Simulation summary

As measured, BaFe2As2 (I4/mmm) has a volume of 20.43 Å³/atom (293 K, diffraction). According to SevenNet-l3i5 (machine-learned potential), tetragonal BaFe2As2 [I4/mmm] has a volume of 20.1 Å³ per atom.
When BaTiO3 (Pm-3m) is measured, the volume is 12.89 Å³/atom (diffraction). At the PBEsol level, cubic BaTiO3 [Pm-3m] shows a volume of 12.5 Å³ per atom.